orthorhombic YLaO3 (Pnma, No. 62), initial structure: Pnma by PBE -> E_f -3.5 eV per atom
NbRhBa3O7 (I4mm, No. 107) by MACE-MPA-0 (machine-learned potential) -> E_f -2.5 eV per atom
SnHfSr2O6 (P4/mcc, No. 124) by PBE -> E_f -2.8 eV per atom
ordered Nb0.75Ta0.25O2 (Cmmm, No. 65) by r2SCAN -> E_f -2.8 eV per atom
PbInRh2La (I4mm, No. 107) by PBE (remark: doubtful: it includes the strain energy of another functional's geometry) -> E_f -0.3 eV per atom
Fe11MoSm (Imm2, No. 44) by PBE -> E_f 0.0 eV per atom
Ge2MnTe4, sheet by LDA -> E_f 0.0 eV per atom
AlCuBaH6 (F-43m, No. 216) by PBEsol -> E_f -0.2 eV per atom
SnMg2PCl3 (P4/mmm, No. 123) by LDA -> E_f -1.2 eV per atom
Ta2Te5 (I4/mmm, No. 139) by PBEsol -> E_f 0.2 eV per atom
TiPbO3 (I4/mcm, No. 140) by PBE -> E_f -2.3 eV per atom; vs expt.: TiPbO3 (P4mm): formation enthalpy -1194 kJ/mol, or -2.476 eV/atom (298 K, Kubaschewski's thermochemical tables)
ZnPb2N2 (I4/mmm, No. 139) by PBEsol -> E_f 0.5 eV per atom